DFT results

crystal	space group	system	functional	remark	result	observed
HfVO₄	I4̄m2, tetragonal	input structure in space group I4̄m2	PBEsol	-	energy of formation -3.0 eV/atom	-
Ga₅As₄Sb	R3m, rhombohedral	-3% equibiaxial strain in (101̄0), other strain components zero	vdW-DF-C09	-	calculated band gap 0.0 eV	-
Ti₃SiGe₄	P4̄3m, cubic	-	rev-vdW-DF2	-	energy of formation 0.4 eV/atom	-
MoP	P4/nmm	-	TPSS	doubtful: it includes the strain energy of another functional's geometry	energy relative to the P63/mmc structure 139.7 meV/atom	-
gamma-indium monoselenide	R3m, rhombohedral	-	PBE+D3(BJ)	without LO-TO splitting	top optical phonon 222 cm-1	highest zone-centre phonon 225 cm⁻¹ (γ (3R), single crystal, A1 nonpolar mode, Raman scattering)
zirconium germanate (ZrGeO₄)	I4̄m2, tetragonal	under 2 GPa pressure	PBEsol	-	mean electron mass 0.60 m_e	-
anatase titanium dioxide	I4₁/amd, tetragonal	+2% [001] uniaxial strain, lateral dimensions fixed	PET-OMAD-S (machine-learned potential)	without LO-TO splitting	top optical phonon 605 cm-1	unstrained TiO2 (anatase, I41/amd): highest zone-centre phonon 639 cm⁻¹ (powder, Raman)
InGaAl2Se6	R3	-	PBE	-	energy of formation -0.6 eV/atom	-